DFT results

| formula | symmetry | case | measured | method | remark | result |
|---|---|---|---|---|---|---|
| zincblende cadmium oxide | - | H_i^{0} center, 32-atom cell, O-rich | - | revTPSS | doubtful: it includes the strain energy of another functional's geometry | formation enthalpy -0.11 eV |
| Si4TaTi | #2 | Ge_Si center (next to 4 Si, 3 Ta and 1 Ti), 1 in 24 | - | MACE-MPA-0 (machine-learned potential) | - | ΔE_sub 0.39 eV |
| BiI2LaO2 | - | ultrathin sheet | - | PBE | doubtful | VBM depth below vacuum 6.43 eV |
| GeSi3Sn2 | #156 | (11-20) surface plane, 8.3 Å film, hydrogen-capped | - | PBEsol | - | theoretical Eg^dir 1.140 eV |
| layered hexagonal aluminum nitride | - | (11-20) surface plane, 9.9 Å film | AlN (wurtzite, P63mc): electron affinity 1.9 eV (298 K) | PBE | - | CBM depth below vacuum 2.62 eV |
| BiGeSbSe4 | - | ultrathin sheet | - | rev-vdW-DF2 | - | lattice parameter along the a axis 4.031 Å; vertical height h between the lowest and highest atoms 10.60 Å |
| ordered WS0.25Se1.75 | #156 | V_Se^{0} center (site 3 of 7), 36-atom cell | - | PBE+D3(BJ) | - | average nearest-neighbor outward relaxation at the defect site -0.078 Å; maximum host-atom displacement 0.087 Å |
| ordered H2Mg0.5Cd0.5O2 | #12 | - | - | r2SCAN+D4 | - | electron band mass 0.38 m0 |
| S4Ti3 | #176 | (0001) surface plane, 6.7 Å film | - | PBEsol | - | near-Fermi-level density of states (DOS, window half-width ≈ 0.2 eV) 0.801 states/eV per atom |
| In4TeSeS2 | P3m1 | - | - | PBE0@PBE | - | theoretical widest DOS gap near the Fermi level EF 1.441 eV; theoretical E_gap (HOMO-LUMO) 1.441 eV |
| ordered PbS0.5Se0.5 | #99 | - | - | LAK | doubtful: it includes the strain energy of another functional's geometry | ΔEf -0.70 eV per atom |
| Li2NbOsO6 | R3 | - | - | LDA | - | lattice parameter along the a axis 5.059 Å; c-axis lattice parameter 13.50 Å |
| BaCd2P2 | P-3m1 | (11-20) surface, 8.9 Å film | bulk BaCd2P2 (P-3m1): band gap 1.51 eV (extrapolated with Varshni's formula, for 0 K, by photoluminescence) | HSE06@PBE | - | theoretical Eg^dir 1.346 eV |
| stishovite (silica) | #136 | (0 0 1) surface plane, 12.1 Å film | - | PBE | - | avg. NN distance rNN 1.733 Å; extent of the slab's atomic coordinates along the surface normal 11.02 Å; minimum distance between any two atoms 1.674 Å |
| HfSSe | P3m1 | sheet, 1 layer | - | PBE+D3(BJ) | - | CBM depth below vacuum 5.00 eV |
| TaNiSi | F-43m | - | - | PBEsol | - | lattice parameter along the a axis 5.611 Å |